Calculated properties

We ran PBE+D3(BJ) on Ca2CdSnCl8 [P4mm] and found that its cell length a is 4.974 Å, its cell length c is 13.24 Å, its D_calc is 3.016 g/cc, its mean distance to the closest neighbouring atom is 2.702 Å, its smallest first-neighbour distance of calcium is 2.640 Å and its longest Ca–X distance (X = first-shell neighbor) is 3.517 Å.
We ran PBE on titanium vanadium oxide (Ti3VO8) [Cm] (+1% biaxial strain in the (001) plane) and found that its cell length a is 10.52 Å, its lattice parameter b is 3.856 Å, its cell length c is 7.462 Å, its D_calc is 3.810 g/cc, its mean distance to the closest neighbouring atom is 1.888 Å and its smallest first-neighbour distance of titanium is 1.856 Å.
We ran PBEsol on Sr2HfMnO6 [P4/mmm] (at 15 GPa) (remark: not the ground state) and found that its cell length a is 3.891 Å, its cell length c is 7.616 Å, its D_calc is 7.267 g/cc, its mean distance to the closest neighbouring atom is 2.040 Å, its smallest first-neighbour distance of manganese is 1.795 Å and its longest Mn–X distance (X = first-shell neighbor) is 1.946 Å.
We ran PBE on vanadium indium carbide (V4InC3) [P63/mmc] and found that its cell length a is 2.961 Å, its cell length c is 23.42 Å, its D_calc is 6.623 g/cc, its mean distance to the closest neighbouring atom is 2.152 Å, its smallest first-neighbour distance of vanadium is 1.997 Å and its longest V–X distance (X = first-shell neighbor) is 2.104 Å.
We ran PBEsol on stannite-type SnCoCu2Se4 and found that its cell length a is 5.632 Å, its cell length c is 11.03 Å, its D_calc is 5.889 g/cc, its mean distance to the closest neighbouring atom is 2.375 Å, its smallest first-neighbour distance of tin is 2.630 Å and its longest Sn–X distance (X = first-shell neighbor) is 2.630 Å. As measured, it has a = 5.668 Å (tetragonal) and a density of 5.66 g/cm³ (tetragonal, calculated from X-ray cell).
When L12 Pt3Sn [Pm-3m] (at 2 GPa) is calculated with PBE, the cell length a is 4.047 Å, the D_calc is 17.63 g/cc, the mean distance to the closest neighbouring atom is 2.862 Å, the smallest first-neighbour distance of platinum is 2.862 Å, the longest Pt–X distance (X = first-shell neighbor) is 2.862 Å and the dilatation ΔV/V is -0.975 %. Experimentally, Pt3Sn (L1_2, Pm-3m) at ambient pressure has a = 4 Å.
When tungsten tin sulfide (WSnS4) [Imma] is calculated with PBEsol, the cell length a is 6.650 Å, the lattice parameter b is 7.557 Å, the cell length c is 10.66 Å, the D_calc is 5.342 g/cc, the mean distance to the closest neighbouring atom is 2.425 Å and the smallest first-neighbour distance of sulfur is 2.364 Å.
We ran PBEsol on Sn2GeSiO8 [C2] (+0.75% biaxial strain in the (100) plane) and found that its cell length a is 6.998 Å, its lattice parameter b is 7.080 Å, its cell length c is 7.726 Å, its D_calc is 4.044 g/cc, its mean distance to the closest neighbouring atom is 1.741 Å and its smallest first-neighbour distance of oxygen is 1.639 Å.
When KIn2Ga intermetallic [F-43m] is calculated with PBEsol, the cell length a is 7.433 Å, the D_calc is 5.473 g/cc and the mean distance to the closest neighbouring atom is 3.219 Å.
We ran PBE on BaPbPI [Pmm2] and found that its cell length a is 4.391 Å, its lattice parameter b is 5.250 Å, its cell length c is 8.490 Å, its D_calc is 4.263 g/cc and its mean distance to the closest neighbouring atom is 2.994 Å.
We ran PBEsol on cadmium mercury sulfide (Cd2HgS3) [Imm2] (-0.75% biaxial strain in the (001) plane) and found that its cell length a is 4.104 Å, its lattice parameter b is 12.30 Å, its cell length c is 5.900 Å, its D_calc is 5.818 g/cc, its mean distance to the closest neighbouring atom is 2.522 Å and its smallest first-neighbour distance of cadmium is 2.518 Å.
We ran PBE on Ca3GeS [Pm-3m] and found that its cell length a is 5.261 Å, its D_calc is 2.565 g/cc and its mean distance to the closest neighbouring atom is 2.848 Å.
When Sr3CdF8 [Pm-3m] is calculated with PBE, the cell length a is 5.766 Å, the D_calc is 4.567 g/cc and the mean distance to the closest neighbouring atom is 2.458 Å.
When FeB-type TiSi [Pnma] (-1.5% uniaxial strain along [100]) is calculated with PBEsol, the cell length a is 6.358 Å, the lattice parameter b is 3.642 Å, the cell length c is 4.977 Å, the D_calc is 4.378 g/cc, the mean distance to the closest neighbouring atom is 2.470 Å and the smallest first-neighbour distance of silicon is 2.394 Å. Measurements on TiSi (Pnma) find a = 6.55, b = 3.64, c = 4.99 Å (published cell of synthetic TiSi, on the paper's own axes). Measurements on unstrained TiSi (Pnma) find a density of 4.21 g/cm³ (X-ray).
When O3-NaRhO2 [R-3m] (+1.5% biaxial strain in the (0001) plane) is calculated with PBEsol, the cell length a is 3.169 Å, the cell length c is 15.03 Å, the D_calc is 6.019 g/cc, the mean distance to the closest neighbouring atom is 2.150 Å, the smallest first-neighbour distance of sodium is 2.389 Å and the longest Na–X distance (X = first-shell neighbor) is 2.389 Å. Experiment gives unstrained NaRhO2 (R-3m) a = 3.097, c = 15.527 Å (diffraction).
We ran PBE on ordered In0.75Ga0.25N [Pm] and found that its cell length a is 5.647 Å, its lattice parameter b is 3.477 Å, its cell length c is 6.054 Å, its D_calc is 6.569 g/cc, its mean distance to the closest neighbouring atom is 2.073 Å and its angle between the a and c axes of the conventional cell is 90.07 deg.
We ran PBEsol on TiSiC2 [P63mc] (+1.5% biaxial strain in the (0001) plane) and found that its cell length a is 3.216 Å, its cell length c is 10.55 Å, its D_calc is 3.513 g/cc, its mean distance to the closest neighbouring atom is 1.937 Å, its smallest first-neighbour distance of carbon is 1.903 Å and its longest C–X distance (X = first-shell neighbor) is 2.058 Å.
When a nanosheet of tantalum tungsten selenide (TaWSe4) is calculated with PBE, the cell length a is 3.403 Å, the lattice parameter b is 5.899 Å, the mean distance to the closest neighbouring atom is 2.566 Å and the height difference Δz between the highest and lowest atoms is 3.392 Å.
When MoN [P63/mmc] (+0.8% biaxial strain in the (0001) plane) is calculated with PBEsol, the cell length a is 2.855 Å, the cell length c is 11.25 Å, the D_calc is 9.200 g/cc, the mean distance to the closest neighbouring atom is 2.152 Å, the smallest first-neighbour distance of nitrogen is 2.138 Å and the longest N–X distance (X = first-shell neighbor) is 2.195 Å. In the lab, unstrained MoN (hexagonal) shows a density of 9.18 g/cm³ (theoretical density).
When Cu2ZnSnSe4 [I-42m] (-3% uniaxial strain along [001]) is calculated with PBEsol, the cell length a is 5.734 Å, the cell length c is 10.99 Å, the D_calc is 5.764 g/cc, the mean distance to the closest neighbouring atom is 2.417 Å, the smallest first-neighbour distance of selenium is 2.382 Å and the longest Se–X distance (X = first-shell neighbor) is 2.588 Å. Measurements on unstrained Cu2ZnSnSe4 (stannite, I-42m) find a density of 5.67 g/cm³ (298 K). Measurements on unstrained Cu2ZnSnSe4 (I-42m) find a = 5.688, c = 11.338 Å (diffraction).
We ran PBE on Zr2CN [R-3m] and found that its cell length a is 3.291 Å, its cell length c is 16.15 Å, its D_calc is 6.857 g/cc and its mean distance to the closest neighbouring atom is 2.324 Å.
When AuAgZn6 intermetallic [R-3m] (at 2.5 GPa) is calculated with PBE, the cell length a is 4.408 Å, the cell length c is 21.67 Å, the D_calc is 9.524 g/cc, the mean distance to the closest neighbouring atom is 2.687 Å, the smallest first-neighbour distance of zinc is 2.676 Å and the longest Zn–X distance (X = first-shell neighbor) is 3.149 Å.
We ran PBEsol on B11 CuTi (+1.5% biaxial strain in the (110) plane) and found that its cell length a is 3.083 Å, its cell length c is 5.931 Å, its D_calc is 6.567 g/cc, its mean distance to the closest neighbouring atom is 2.555 Å, its smallest first-neighbour distance of titanium is 2.600 Å and its longest Ti–X distance (X = first-shell neighbor) is 3.177 Å. Experimentally, unstrained CuTi (amorphous) has a density of 6.25 g/cm³. Experimentally, unstrained CuTi (CuTi type (B11), P4/nmm) has a = 3.11 Å (Ti-rich side).
We ran r2SCAN on chromium oxide (CrO) [P42/mmc] (+1.6% biaxial strain in the (001) plane) and found that its cell length a is 2.984 Å, its cell length c is 5.313 Å, its D_calc is 4.772 g/cc, its mean distance to the closest neighbouring atom is 1.998 Å, its smallest first-neighbour distance of chromium is 1.998 Å and its longest Cr–X distance (X = first-shell neighbor) is 1.998 Å.
We ran PBEsol on C40 CrSi2 [P6222] and found that its cell length a is 4.376 Å, its cell length c is 6.327 Å, its D_calc is 5.136 g/cc and its mean distance to the closest neighbouring atom is 2.458 Å. When it is measured, a = 4.431 Å (C40 type, 298 K) and the density is 5 g/cm³ (300 K).
We ran PBEsol on GeBiSbTe4 [C2/m] (-0.8% biaxial strain in the (001) plane) and found that its cell length a is 26.23 Å, its lattice parameter b is 4.227 Å, its cell length c is 7.467 Å, its D_calc is 7.372 g/cc, its mean distance to the closest neighbouring atom is 2.980 Å and its smallest first-neighbour distance of antimony is 2.996 Å.
We ran PBE on La4Fe7Si6 [Im-3m] and found that its cell length a is 8.400 Å.
We ran PBEsol on NbWO5 [I4mm] (at 20 GPa) and found that its cell length a is 5.226 Å, its cell length c is 6.859 Å, its D_calc is 6.324 g/cc, its mean distance to the closest neighbouring atom is 1.819 Å and its Nb-site bond length averaged over the 5 nearest neighbours is 1.900 Å.
When sinoite (Si2N2O) (-2.4% uniaxial strain along [100]) is calculated with LDA, the cell length a is 8.674 Å, the lattice parameter b is 5.533 Å, the cell length c is 4.857 Å, the D_calc is 2.855 g/cc, the mean distance to the closest neighbouring atom is 1.656 Å and the smallest first-neighbour distance of silicon is 1.617 Å. When Si2N2O (Cmc21) is measured, a = 8.891, b = 5.478, c = 4.83 Å (diffraction, on the paper's own axes). When unstrained Si2N2O (sinoite, Cmc21) is measured, the density is 2.84 g/cm³ (calculated density).
When lutetium tantalum oxide (LuTaO4) [Cmmm] is calculated with r2SCAN, the cell length a is 6.858 Å, the lattice parameter b is 7.042 Å, the cell length c is 3.199 Å, the D_calc is 9.028 g/cc and the mean distance to the closest neighbouring atom is 2.019 Å. In the lab, LuTaO4 (phase not stated) shows a density of 9.75 g/cm³.
We ran PBEsol on Al2GaPAs2 [P3m1] (at 4.5 GPa) and found that its cell length a is 3.892 Å, its cell length c is 9.540 Å, its D_calc is 4.041 g/cc, its mean distance to the closest neighbouring atom is 2.366 Å, its smallest first-neighbour distance of phosphorus is 2.324 Å and its longest P–X distance (X = first-shell neighbor) is 2.359 Å.
We ran PBE on 24R-SiC [R3m] (+2.4% uniaxial strain along [1-100]) and found that its cell length a is 3.148 Å, its cell length c is 60.61 Å, its D_calc is 3.117 g/cc, its mean distance to the closest neighbouring atom is 1.900 Å, its smallest first-neighbour distance of silicon is 1.899 Å and its longest Si–X distance (X = first-shell neighbor) is 1.924 Å. As measured, unstrained SiC (21R, R3m) has a = 3.08, c = 52.89 Å. As measured, unstrained SiC (2H wurtzite, P63mc) has a density of 3.2 g/cm³ (single crystal, X-ray density, X-ray diffraction).